Simulation summary

HSE03 predicts that Hf$_3$PtS$_3$Se$_5$ (space group P3m1) has a calculated VBM–CBM gap of 0.5 eV. PW91 predicts that NiAgCuAl (space group F$\bar{4}$3m) has a heat of formation of -0.1 eV per atom. PET-OMat-S (machine-learned potential) gives CuAu-I InAlAs$_2$ an elastic stiffness coefficient c$_{44}$ of 40.55 GPa, a Hill-averaged Poisson ratio of 0.268, a Vickers hardness (empirical model) of 4.723 GPa, a longitudinal acoustic velocity (polycrystalline average) of 4.638 km s⁻¹, a speed of sound (shear waves, polycrystal) of 2.610 km s⁻¹ and a θ$_D$ from the mean sound velocity of 290.5 K. LDA predicts that In$_2$Ga$_3$AlN$_6$ (space group Cm) (remark: doubtful: it includes the strain energy of another functional's geometry) has a heat of formation of -0.7 eV per atom. PBEsol predicts that Sr$_3$GaNbO$_7$ (space group I4mm) ((001)-plane biaxial strain: -1%) has a unit-cell parameter a of 3.885 angstrom, a c-axis lattice parameter of 21.18 angstrom, a calculated density of 5.584 g/cm³, an average nearest-neighbor distance ⟨d$_{NN}$⟩ of 2.082 angstrom, a min. Ga–1NN distance of 1.930 angstrom and a maximum first-shell bond length around gallium of 1.958 angstrom. r2SCAN+D4 predicts that SbGaNP (space group Pm) (uniaxially strained by +1.5% along [001]) has a near-Fermi-level density of states (DOS, window half-width ≈ 0.2 eV) of 0.093 states/eV per atom. rev-vdW-DF2 predicts that GaN (space group P6$_3$/mmc) (remark: doubtful) has a c-axis lattice parameter of 7.047 angstrom. PET-OMAD-S+D3(BJ) (machine-learned potential) predicts that NaAsSSe (space group R3m) (remark: without LO-TO splitting) has a highest phonon wavenumber at q = 0 (without LO–TO splitting) of 275 cm^-1. PBEsol gives YLuO$_3$ (space group P3m1) a heat of formation of -3.7 eV per atom. HSE06 gives a two-dimensional crystal of ZrS$_2$ (+1% uniaxial strain along the shortest lattice vector) an E$_{vac}$ − E$_{CBM}$ of 5.0 eV. PBE gives Pd2Ge (space group P63/mmc) a near-Fermi-level density of states (DOS, window half-width ≈ 0.2 eV) of 0.565 states/eV per atom. MACE-MPA-0 (machine-learned potential) predicts that Ba$_3$Hf$_2$SnO$_9$ (space group P4/mmm) has a softest optical mode frequency at q = 0 (negative if unstable) of 66.73 cm^-1. r2SCAN gives NaSn$_2$As$_2$ (space group R$\bar{3}$m) (under uniaxial strain of +2.4% in the [1$\bar{1}$00] direction, other dimensions fixed) a near-Fermi-level density of states (DOS, window half-width ≈ 0.2 eV) of 0.288 states/eV per atom. AM05 predicts that Ca$_3$FeN$_3$ (space group P6$_3$/m) ((0001)-plane biaxial strain: -0.5%) has a total magnetic moment per atom of 0.0 μB per atom. PBE predicts that KLaZr$_2$O$_6$ (space group Pmm2) has a volume of 14 Å^3/atom. vdW-DF-cx predicts that Cs3Cl2Br (space group Immm) (-1.2% uniaxial strain along [100]) has a strain energy per atom of 0.206 meV per atom and a uniaxial stress (tension positive) of -0.126 GPa. PET-OMAD-S (machine-learned potential) gives Ir$_2$Ni$_2$SiGe$_3$ (space group Pm) (under biaxial strain of +3% in the (001) plane, other dimensions fixed) a strain energy per atom of 28.95 meV per atom and a mean in-plane stress (negative in compression) of 10.31 GPa. PBE gives cubic Cs$_3$Sb a m$_h$* (harmonic average over directions) of 0.771 m₀. PBE+D3 gives high quartz (SiO$_2$) a volume of 14 Å^3/atom. In the lab, it shows a volume of 13.23 Å³/atom (diffraction). PET-MAD-S 1.6 (machine-learned potential) gives NiAl2 (space group Immm) (+2.4% shear strain between [010] and [001]) (remark: doubtful: it relaxed to a cell whose proportions differ from the given one's by over 8%) a strain energy per atom of 2.016 meV per atom and a σ$_{shear}$ of 2.034 GPa. PBE predicts that Li$_2$ZnOSe (space group P4/mmm) (remark: doubtful: the gap is so narrow that the bands may be inverted) has a m$_h$* (harmonic average over directions) of 0.323 m₀. PBEsol gives Hg$_4$Zn$_4$S$_3$Te$_5$ (space group P3m1) (under uniaxial strain of +3.6% in the [1$\bar{1}$00] direction, other dimensions fixed) a strain energy per atom of 6.549 meV per atom and a uniaxial stress (tension positive) of 2.073 GPa. PBEsol predicts that Ga$_3$AsSb$_2$ (space group I$\bar{4}$m2) (uniaxially strained by +2.4% along [001]) has a calculated VBM–CBM gap of 0.0 eV. PBEsol predicts that CdHgSe$_2$ (space group P$\bar{4}$m2) has a calculated density of 6.828 g/cm³, an average nearest-neighbor distance ⟨d$_{NN}$⟩ of 2.644 angstrom, a unit-cell parameter a of 4.331 angstrom, a c-axis lattice parameter of 6.105 angstrom and a shortest Hg nearest-neighbor distance of 2.659 angstrom.